Computed values

Task: estimate the DFT-PBEsol result for L12 Ir3Zr in Pm-3m (+3% biaxial strain in the (001) plane).
Answer: resistivity ρ at 300 K 11 uOhm cm

Task: estimate the DFT-PBEsol result for CsCl-type AgLi (-1% biaxial strain in the (110) plane).
Answer: resistivity ρ at 300 K 7 uOhm cm

Q: What does DFT-PBEsol give for B32 InNa (+1.2% biaxial strain in the (001) plane) (remark: doubtful)?
A: The resistivity ρ at 300 K is 26 uOhm cm.

Task: estimate the DFT-PBEsol result for epsilon-H2Ti in I4/mmm (remark: doubtful).
Answer: resistivity ρ at 300 K 24 uOhm cm
Experimentally, H2Ti (Fm-3m) has a resistivity of 71 μΩ cm (polycrystal, 298 K, AC impedance at 10 Hz).

Task: estimate the DFT-r2SCAN result for D022 Al3Nb in I4/mmm (remark: doubtful).
Answer: resistivity ρ at 300 K 22 uOhm cm

Task: estimate the DFT-r2SCAN result for AlCTi2 MAX phase (at 15 GPa).
Answer: resistivity ρ at 300 K 9 uOhm cm
As measured, AlCTi2 (P63/mmc) at ambient pressure has a resistivity of 40 μΩ cm (ceramic).

Task: estimate the DFT-r2SCAN result for CHf2N in R-3m.
Answer: resistivity ρ at 300 K 11 uOhm cm

Task: estimate the DFT-r2SCAN result for delta′-NNb in P6_3/mmc.
Answer: resistivity ρ at 300 K 18 uOhm cm
In the lab, NNb (phase not stated) shows a resistivity of 78 μΩ cm.